Calculated properties

crystal	space group	functional	remark	elastic Debye temperature [K]	experiment
Sn2MgSb2	Cmc2_1, no. 36	GGA-PBEsol	-	167.2	-
Fe2BaO6	P-31m, no. 162	GGA-PBEsol	not the ground state	408.5	-
Cu2NiSr	R3m, no. 160	GGA-PBEsol	-	283.2	-
Co4CuAgAl2	Cmmm	EAM (force field)	-	332.7	-
ZnMgPd4Ca4	C2/m, no. 12	GGA-PBEsol	-	279.1	-
InNi3	I4/mmm, no. 139	HSE	-	339.3	InNi3 (P63/mmc): Debye temperature = 297 K (single crystal, calorimetric, low-temperature specific heat)
Al5Sb3As2	Cm, no. 8	MACE-MPA-0 (machine-learned potential)	-	290.7	-
Ba4SSe3	P4/mmm, no. 123	GGA-PBEsol	-	221.9	-
Ti5Ir	Cmmm	GGA-PBEsol	-	354.7	-
AuRbF6	R-3, no. 148	GGA-PBEsol	-	149.4	-
In4BAs3Sb2	R3m, no. 160	GGA-PBEsol	-	195.4	-
ScCu2CrN	P4/mmm, no. 123	PET-OMat-S (machine-learned potential)	-	411.5	-
CsLaLuF7	Amm2	GGA-PBEsol	-	249.0	-
Nb2Ta2Zr	C2/m, no. 12	GGA-PBEsol	-	236.1	-
Ti5Mn3Ge4	C2/m	PET-OMat-S (machine-learned potential)	-	438.8	-
BaAgIn2	R3m	GGA-PBEsol	-	176.7	-